First-principles data

HSE06, corrected for spin-orbit coupling gives Na2Ta4O11 [R-3c] a computed smallest valence-to-conduction band separation at the same k-point of 5.15 eV. In the lab, it shows a smallest direct gap of 4.5 eV (powder, UV-vis diffuse reflectance).
HSE06+D3 predicts that KAg11V4O16 [Pbca] has a computed band gap of 2.17 eV.
HSE gives 2H-WSe₂ [P6₃/mmc, hexagonal] a computed band gap of 1.96 eV. As measured, it has a band gap of 1.2 eV (layer-type).
HSE06+D3 gives antifluorite Li₂Se [Fm3̄m, cubic] a unit-cell parameter a of 5.805 Å. In experiments on Li2Se (Fm-3m), a = 6.01 Å (cF12).
CAM-B3LYP predicts that NaAsS2 [P21/c] (on the r2SCAN structure) has a computed band gap of 4.64 eV. Experimentally, it has a band gap of 2.23 eV.
G0W0 and the Wannier-Mott model, for the lowest exciton, which may be dark or indirect gives monoclinic BaIn₂O₄ [P2₁/c, monoclinic] (on the r2SCAN structure) (remark: with the binding by the Wannier–Mott model) a computed Eg^opt of 2.92 eV. In the lab, it shows a band gap of 2.8 eV (monoclinic, powder, diffuse reflectance).
BEEF-vdW gives antifluorite Rb₂O a unit-cell parameter a of 6.960 Å. Measurements on it find a = 6.74 Å (diffraction).
PBE0 gives monoclinic H₃PO₄ [P2₁/c, monoclinic] a computed band gap of 8.62 eV.
r2SCAN0 gives monoclinic Cs₂CO₃ [P2₁/c, monoclinic] a computed band gap of 6.11 eV.
r2SCAN+rVV10, corrected for spin-orbit coupling predicts that orthorhombic IrS₂ [Pnma, orthorhombic] has a formation energy from the elements of -0.53 eV per atom. In the lab, IrS2 (Pnma) shows a formation enthalpy of -140 kJ/mol, or -0.48 eV/atom (298 K, thermochemical tables).
PBE+U predicts that rhombohedral CrBr₃ (remark: the highest polar mode's) has a νTO(Γ) of 290 cm⁻¹.
rev-vdW-DF2 predicts that Heusler Ni₂HfAl [Fm3̄m, cubic] has a formation energy from the elements of -0.65 eV per atom. Experiment gives Ni2HfAl (Fm-3m) a formation enthalpy of -232.8 kJ/mol (high-temperature direct synthesis calorimetry).
optB86b-vdW predicts that hcp Gd [P63/mmc] has an isotropic shear modulus of 23.3 GPa, an E (polycrystalline average) of 57.8 GPa, an isotropic Poisson's ratio of 0.240, an elastic constant C11 of 72.2 GPa, an elastic constant C12 of 25.0 GPa and an elastic constant C13 of 16.3 GPa. As measured, Gd (P63/mmc) has a shear modulus of 22.3 GPa, a Young's modulus of 54.8 GPa (hcp, 298 K), a Poisson's ratio of 0.259 (α, 298 K), a C11 of 67.8 GPa (hexagonal, single crystal, 298 K), a C12 of 25.59 GPa (single crystal, 300 K) and a C13 of 20.73 GPa (single crystal, 300 K).
GGA-PBEsol gives chalcopyrite ZnGeP2 [I-42d] (remark: the highest of several in any direction) a LO phonon frequency at Γ of 393 cm⁻¹.
r2SCAN+D3 gives chalcopyrite AgGaTe₂ a cell volume per atom of 30.1 A^3/atom. Experiment gives it a volume of 29.51 Å³/atom (diffraction).
LAK gives monoclinic Na₂Ti₃O₇ [P2₁/m, monoclinic] (remark: without LO-TO splitting) a top zone-centre optical mode of 909 cm⁻¹.